ScPt2Zn2 in P4/mmm; r²SCAN; bulk modulus K: 128 GPa
HgZn₃Se₂Te₂ in R3m; r²SCAN; E_f: -0.53 eV/atom
Cs₂NaCoC₆N₆ in Fm3̄m; r²SCAN (remark: doubtful); hole effective mass (harmonic mean over directions): 4.570 mₑ
UPO in P4/nmm; BEEF-vdW; highest spin moment of any atom: 2.359 μB
ordered Si₀.₃₇₅Ge₀.₆₂₅ in R3m, ε_biax = +3% in the (0001) plane; r²SCAN; strain energy E_s: 22.29 meV/atom; mean in-plane normal stress in the tension-positive convention: 5.327 GPa
α-Zn3P2 in P42/nmc; PBEsol; calculated band gap: 0.24 eV [expt.: band gap = 1.5 eV (tetragonal, direct)]
K₂TeBr₆ in I4/m; r²SCAN; average volume per atom: 34.3 Å³ per atom [expt.: K2TeBr6 (Fm-3m): volume = 34.47 Å³/atom (diffraction)]
ordered Sn₀.₅Ge₀.₅ in P2₁; r²SCAN; polycrystalline shear wave velocity: 2.416 km s⁻¹; Debye temperature from elastic constants: 268.2 K